DFT results

Ba2SbTaO6 in C2/m; B3LYP; calculated direct gap E$_g$,dir: 3.158 eV
Cs2Rb2Mg4Sb3As in I4mm, on the lattice of Cs2K2Mg4Sb3As; SCAN; calculated direct gap E$_g$,dir: 1.487 eV
Mg2ZnS2Te in Cmc21; DFT-HSE06; calculated direct gap E$_g$,dir: 3.479 eV
Ca$_2$TeF$_2$ in P$\bar{3}$m1, (11$\bar{2}$0) in-plane biaxial strain of -0.5%; r2SCAN+SOC; calculated direct gap E$_g$,dir: 1.690 eV
InAl$_3$P$_3$Sb in Pmm2, [001] axis strained by +2%, remaining dimensions unchanged; DFT-PBEsol; calculated direct gap E$_g$,dir: 0.831 eV
RbPtO$_6$I in P312, constrained to the KPtO$_6$I lattice; TPSSh; calculated direct gap E$_g$,dir: 3.206 eV
Sn$_3$Pb$_3$STe$_5$ in Cm, (001) in-plane biaxial strain of -2.4%; DFT-r2SCAN; calculated direct gap E$_g$,dir: 0.678 eV
CdZrO3 in R-3; DFT-HSE06; calculated direct gap E$_g$,dir: 4.962 eV
In2Si2O7 in C2/m, +1% uniaxial strain along [001]; r2SCAN+D3(BJ); calculated direct gap E$_g$,dir: 3.567 eV
Rb$_2$SBr$_4$ in I4/mmm, [100]–[001] shear strain: +3%; DFT-HSE06; calculated direct gap E$_g$,dir: 3.180 eV; energy difference ΔE with respect to the unstrained lattice: 0.559 meV/atom; shearing stress: 0.150 GPa
Ca$_2$LaNaSe$_4$ in Cmmm; DFT-r2SCAN; calculated direct gap E$_g$,dir: 2.479 eV
chalcopyrite copper indium diselenide; DFT-HSE06; calculated direct gap E$_g$,dir: 0.773 eV [measured: band gap 1.04 eV (chalcopyrite, single crystal, 300 K, spectroscopic ellipsometry)]
Bi$_2$Al$_3$P$_3$S$_3$ in Pmm2; DFT-HSE06; calculated direct gap E$_g$,dir: 0.653 eV
Pb3SeTe2 in C2/c; DFT-HSE06; calculated direct gap E$_g$,dir: 1.047 eV
K$_6$Na$_6$BiAs$_3$ in Cm; DFT-PBEsol (remark: doubtful: the gap is so narrow that the bands may be crossed or inverted); calculated direct gap E$_g$,dir: 0.029 eV
C$_5$FeO$_5$ in C2/c, 3 GPa; HSE06+D3; calculated direct gap E$_g$,dir: 4.791 eV